DFT results

With DFT (LDA), we obtain for NaLi2IrH6 (space group P-3m1) an atomic volume of 11 Å³/atom.
Calculations on VNi2Al (space group P4/mmm) (+2% biaxial strain in the (001) plane) with vdW-DF-cx yield an atomic volume of 12 Å³/atom.
Calculations on SnBrI (space group Pnma) (+1.5% biaxial strain in the (001) plane) with rVV10 yield an atomic volume of 35 Å³/atom.
Calculations on the lutetium selenide LuSe2 (space group Pma2) with DFT (r2SCAN) yield an atomic volume of 22 Å³/atom.
With DFT (r2SCAN), we obtain for SrPtIn6 intermetallic (space group P4/mmm) an atomic volume of 26 Å³/atom.
With DFT (r2SCAN), we obtain for the lanthanum lutetium ruthenium oxide LaLuRu2O6 (space group R3) an atomic volume of 13 Å³/atom.
With DFT (r2SCAN), we obtain for YPd2Sb (space group P63/mmc) an atomic volume of 20 Å³/atom.
With rev-vdW-DF2, we obtain for HfSn4S8Se2 (space group C2/m) an atomic volume of 24 Å³/atom.
With HISS, we obtain for the calcium scandium oxide Ca2Sc3O6 (space group C2/m) an atomic volume of 13 Å³/atom.
With MACE-MPA-0+D3(BJ) (machine-learned potential), we obtain for C4H5NO4Se (space group P-1) (+2.4% uniaxial strain along [010]) an atomic volume of 11 Å³/atom.
Calculations on FeIrPtGa intermetallic (space group F-43m) with SevenNet-0 (machine-learned potential) yield an atomic volume of 14 Å³/atom.
With hybrid DFT (HSE06), we obtain for the silver indium aluminum selenide Ag3InAl2Se6 (space group I212121) an atomic volume of 26 Å³/atom.
With BEEF-vdW, we obtain for TaSn3SSe7 (space group P3m1) (+0.5% biaxial strain in the (0001) plane) an atomic volume of 28 Å³/atom.
Calculations on cinnabar-type HgSe (space group P3221) with PET-MAD-S 1.6+D3(BJ) (machine-learned potential) yield an atomic volume of 27 Å³/atom. Experimentally, HgSe (F-43m) has a volume of 28.07 Å³/atom (diffraction).
With DFT (PBEsol), we obtain for TaVIr2 intermetallic (space group I4mm) an atomic volume of 15 Å³/atom.
Calculations on the hafnium zirconium tin selenide HfZrSnSe6 (space group P3m1) (at 1 GPa) with DFT (PBEsol) yield an atomic volume of 24 Å³/atom.
With PET-OMat-S (machine-learned potential), we obtain for the molybdenum manganese arsenide MoMnAs (space group P42/mmc) an atomic volume of 15 Å³/atom.
With rigid-ion Morse (force field), we obtain for the barium strontium titanium oxide BaSrTi2O6 (space group R3m) (remark: doubtful) an atomic volume of 12 Å³/atom.
Calculations on AgCo4Ni3 intermetallic (space group P3m1) (-0.75% biaxial strain in the (0001) plane) with BEEF-vdW yield an atomic volume of 12 Å³/atom.
With HSE06+D3, we obtain for CH7N7O4 (space group Pc) (+1.5% biaxial strain in the (001) plane) an atomic volume of 9 Å³/atom. Experiment gives unstrained CH7N7O4 (Pc) a volume of 9.59 Å³/atom (293 K, diffraction).
With MACE-MPA-0+D3(BJ) (machine-learned potential), we obtain for Sr2TeSeV4O16 (space group C2/m) (+0.5% uniaxial strain along [100]) an atomic volume of 15 Å³/atom.
With r2SCAN+SOC, we obtain for Zr3W2 (space group I4/mmm) an atomic volume of 20 Å³/atom.
Calculations on Ta2NbMo3 intermetallic (space group I4/mmm) (-2.25% biaxial strain in the (001) plane) with DFT (PBEsol) yield an atomic volume of 16 Å³/atom.
With DFT (r2SCAN), we obtain for Sb2SeO6 (space group Ccce) an atomic volume of 13 Å³/atom.